According to HSE06 hybrid DFT, MnTaO5 (Pnma) has a calculated direct band gap of 2.89 eV and a bandgap calculated with spin–orbit coupling (SOC) of 2.84 eV. At the HSE06 hybrid DFT level, NiFe₂(PO₄)₂ (P2₁) shows a calculated direct band gap of 3.37 eV. At the HSE06 hybrid DFT level, Ca₄GeN₄ (P1̄) shows a calculated direct band gap of 2.58 eV and a bandgap calculated with spin–orbit coupling (SOC) of 2.58 eV. According to HSE06 hybrid DFT, lanthanum titanium tantalum oxide (LaTiTa₃O₁₁) (C2) has a calculated direct band gap of 4.63 eV, a bandgap calculated with spin–orbit coupling (SOC) of 4.48 eV and a calculated smallest direct gap including spin–orbit coupling (SOC) of 4.60 eV. According to HSE06 hybrid DFT, C14H6S4 (C2/c) has a calculated direct band gap of 2.89 eV and a bandgap calculated with spin–orbit coupling (SOC) of 2.84 eV. At the HSE06 hybrid DFT level, C6H16I4N2Pb (P21/c) shows a calculated direct band gap of 2.90 eV, a bandgap calculated with spin–orbit coupling (SOC) of 2.00 eV and a calculated smallest direct gap including spin–orbit coupling (SOC) of 2.00 eV. According to HSE06 hybrid DFT, Cs2RbGdF6 (P21/c) has a calculated direct band gap of 8.12 eV. At the r2SCAN meta-GGA level, CePaS4 (I41/amd) shows a calculated direct band gap of 0.14 eV. According to HSE06 hybrid DFT, C₆H₁₀Cl₂N₂ (P1̄) has a calculated direct band gap of 4.13 eV and a bandgap calculated with spin–orbit coupling (SOC) of 4.08 eV. According to HSE06 hybrid DFT, Cs₂UOBr₅ (I4mm) has a calculated direct band gap of 3.66 eV. At the r²SCAN+rVV10 level, cesium barium iodide (Cs₂BaI₄) (C2/m) shows a calculated direct band gap of 3.96 eV and a bandgap calculated with spin–orbit coupling (SOC) of 3.45 eV. According to r²SCAN+rVV10, (CNS₃Br)(AsF₆) (P1̄) has a calculated direct band gap of 1.24 eV. According to HSE06 hybrid DFT, CuGaI₂Br₂ (P1) has a calculated direct band gap of 3.15 eV, a bandgap calculated with spin–orbit coupling (SOC) of 2.98 eV and a calculated smallest direct gap including spin–orbit coupling (SOC) of 2.98 eV. At the HSE06 hybrid DFT level, cobalt niobium sulfide (CoNb₂S₆) (P1̄) shows a calculated direct band gap of 0.31 eV. At the HSE06 hybrid DFT level, KOs(PO₄)₂ (R3̄) shows a calculated direct band gap of 2.40 eV. According to r2SCAN meta-GGA, Ca2FeH6 (Fm-3m) has a calculated direct band gap of 2.05 eV. According to r2SCAN meta-GGA, ZnPtO3 (R-3) has a calculated direct band gap of 2.15 eV and a bandgap calculated with spin–orbit coupling (SOC) of 2.01 eV. According to HSE06 hybrid DFT, gallium titanium fluoride (GaTiF₆) (P1̄) has a calculated direct band gap of 3.27 eV. According to HSE06 hybrid DFT, Sr₂La₂CuMnO₈ (C2/m) has a calculated direct band gap of 1.60 eV. According to HSE06 hybrid DFT, C12H15FN2O4 (C2) has a calculated direct band gap of 4.42 eV and a bandgap calculated with spin–orbit coupling (SOC) of 4.42 eV. According to HSE06 hybrid DFT, Pr₂Ge₂O₇ (P1) (remark: 4f levels left out) has a calculated direct band gap of 5.57 eV. Experimentally, Cs2AgBiBr6 (Fm-3m) has a band gap of 1.96 eV (indirect). Experimentally, Cs2AgBiBr6 (Fm-3m) has a smallest direct gap of 2.5 eV (film, optical absorption). According to HSE06 hybrid DFT, Cs2AgBiBr6 (Fm-3m) has a calculated direct band gap of 3.20 eV, a bandgap calculated with spin–orbit coupling (SOC) of 1.75 eV and a calculated smallest direct gap including spin–orbit coupling (SOC) of 2.37 eV. According to HSE06 hybrid DFT, francium ytterbium cobalt selenide (FrYbCoSe₃) (Cmcm) has a calculated direct band gap of 1.57 eV. At the HSE06 hybrid DFT level, Cr2ReO6 (P42/mnm) shows a calculated direct band gap of 1.82 eV.